We ran OFR2 on CoMoIrRh [Pmmm, #47] and found that its cell volume per atom is 13 A^3/atom.
We ran PBEsol on stannite Cu2CdSnTe4 and found that its cell volume per atom is 29 A^3/atom.
We ran r2SCAN on Co3Zn4 [R-3m, #166] (remark: doubtful: the cells may differ in a second way, such as a distortion that only some of them made, so their differences needn't come from the stated change) and found that its cell volume per atom is 12 A^3/atom.
When Si5CSn4 [R3m] (-1% biaxial strain in the (11-20) plane) is calculated with r2SCAN, the cell volume per atom is 23 A^3/atom.
When O [P41212, #92] (at 6 GPa) is calculated with LDA (remark: doubtful: it relaxed to a cell whose proportions differ from the given one's by over 8%), the cell volume per atom is 10 A^3/atom.
We ran r2SCAN on Al8Ge [I4/mmm] and found that its cell volume per atom is 16 A^3/atom.
We ran PBEsol on LuZrSi2 [Amm2, #38] and found that its cell volume per atom is 18 A^3/atom.
We ran HSEsol on WCoNi6 [P4/mmm, #123] and found that its cell volume per atom is 11 A^3/atom.
When MnFe5Ni2 [I4/mmm, #139] is calculated with PBEsol, the cell volume per atom is 11 A^3/atom.
When VRe [Imma, #74] is calculated with SOGGA, the cell volume per atom is 14 A^3/atom.
When CrGe2 [P6222, #180] is calculated with r2SCAN, the cell volume per atom is 14 A^3/atom.
We ran r2SCAN+rVV10 on Ti3MoRu2 [P4/mmm, #123] and found that its cell volume per atom is 15 A^3/atom.
Measurements on LaAlO3 (Pm-3m) find a volume of 11.08 Å³/atom (diffraction). When cubic perovskite LaAlO3 is calculated with PET-MAD-S 1.6 (machine-learned potential), the cell volume per atom is 11 A^3/atom.
When Ti3Cr2C2N3 [I4mm] is calculated with vdW-DF2 (remark: doubtful), the cell volume per atom is 10 A^3/atom.
Measurements on Br (Cmce) find a volume of 32.25 Å³/atom (80 K, diffraction). We ran r2SCAN+rVV10 on Br [I4/mmm, #139] and found that its cell volume per atom is 28 A^3/atom.
When CaVMnP2 [I-4m2, #119] is calculated with PET-OMat-S (machine-learned potential), the cell volume per atom is 17 A^3/atom.
We ran PBEsol on Ba2CaMgCd2Sb2As2 [Cm, #8] and found that its cell volume per atom is 29 A^3/atom.
We ran r2SCAN on Cu5Ge [C2/m] (-2.4% biaxial strain in the (100) plane) and found that its cell volume per atom is 12 A^3/atom.
We ran PBEsol on TlMgSbBr6 [P312, #149] and found that its cell volume per atom is 34 A^3/atom.
We ran TM on KCN [R3m, #160] and found that its cell volume per atom is 18 A^3/atom.
When ordered Sc2Cd0.5Zn0.5Cu [R-3m, #166] is calculated with LDA, the cell volume per atom is 17 A^3/atom.
When RuAl2 [I4/mmm] (+0.75% biaxial strain in the (100) plane) is calculated with r2SCAN, the cell volume per atom is 14 A^3/atom.
Measurements on CeCu2Si2 (I4/mmm) find a volume of 16.59 Å³/atom (198 K, diffraction). When CeCu2Si2 [I4/mmm, #139] is calculated with MACE-MPA-0 (machine-learned potential), the cell volume per atom is 17 A^3/atom.
We ran MACE-MPA-0 (machine-learned potential) on Sn3Ge2Si3 [P3m1] and found that its cell volume per atom is 26 A^3/atom.
We ran rev-vdW-DF2 on TeAs2 [P-3m1] (at 1 GPa) and found that its cell volume per atom is 25 A^3/atom.
We ran GFN1-xTB (tight binding) on TaSi6CGe6 [Cm] and found that its cell volume per atom is 21 A^3/atom.
We ran HSE06 on Pt4NiCuGa2 [P4/mmm, #123] and found that its cell volume per atom is 14 A^3/atom.
We ran rVV10 on YTaS4 [P2/m] and found that its cell volume per atom is 23 A^3/atom.
We ran PBEsol on Pd2ZrPb3 [Fmm2, #42] and found that its cell volume per atom is 22 A^3/atom.
When Cs2PtTe2 [Immm, #71] is calculated with MACE-MPA-0 (machine-learned potential), the cell volume per atom is 39 A^3/atom.
When Si5C [P2/m, #10] (-0.75% biaxial strain in the (001) plane) is calculated with PBEsol, the cell volume per atom is 16 A^3/atom.
When Bi4As2O3 [P-3m1, #164] is calculated with SevenNet-l3i5+D3(BJ) (machine-learned potential), the cell volume per atom is 20 A^3/atom.